Calculated properties

Q: What does HSE06 give for orthorhombic BaZn₂As₂?
A: The net magnetic moment μ is 0.00 Bohr magnetons per atom.

Q: What does r2SCAN give for Cu8Be (I4/mmm)?
A: The incompressibility is 162 GPa.

Task: estimate the r²SCAN+U with the gap of VASP's G0W0 from r²SCAN, with independent particles result for MgMnF₆ (R3̄) (gap: G0W0, wavelength: 248, period: 100, width: 30, height: 150).
Answer: optical constant n of the film at a wavelength of 248 nm 1.65 and film extinction coefficient at 248 nm 0.00

Task: estimate the HSE06 result for terbium scandate (Pnma) (remark: 4f levels left out).
Answer: calculated bandgap energy 6.34 eV
Experiment gives TbScO3 (Pnma) an optical gap of 5.61 eV (extrapolated as a direct edge, at an unstated temperature, by spectroscopic ellipsometry, on a film).